At the optPBE-vdW level, Ag<sub>2</sub>SnSiTe<sub>4</sub> (Fmm2, no. 42) (remark: doubtful: so small a gap may close between the k-points) shows a computed VBM–CBM gap of 0.08 eV.

According to PBEsol+D3(BJ), Al2SeSCl2 (Pm) (+2.4% uniaxial strain along [010]) has a computed VBM–CBM gap of 3.24 eV.

At the HSE06 level, CsKGa<sub>2</sub>Pb<sub>2</sub> (P4mm, no. 99) shows a computed VBM–CBM gap of 0.00 eV.

According to HSEsol, Hf<sub>6</sub>GaN (R-3, no. 148) has a computed VBM–CBM gap of 0.00 eV.

According to LDA, α-N (Pa-3) (-1.2% uniaxial strain along [110]) has a computed VBM–CBM gap of 7.06 eV. As measured, N2 (Pa-3) has an optical gap of 8.5 eV (film, 6 K, VUV absorption).

According to HSE06, GaB<sub>3</sub>N<sub>3</sub>As (P3m1, no. 156) (remark: doubtful) has a computed VBM–CBM gap of 0.49 eV.

At the PBEsol level, Ti<sub>3</sub>Pd<sub>2</sub>PtIn<sub>3</sub> (P-62m, no. 189) (uniaxial strain ε = +2.4% along [0001]) shows a computed VBM–CBM gap of 0.00 eV.

At the r2SCAN level, Fe12Co3Ni (Pm-3m) shows a computed VBM–CBM gap of 0.00 eV.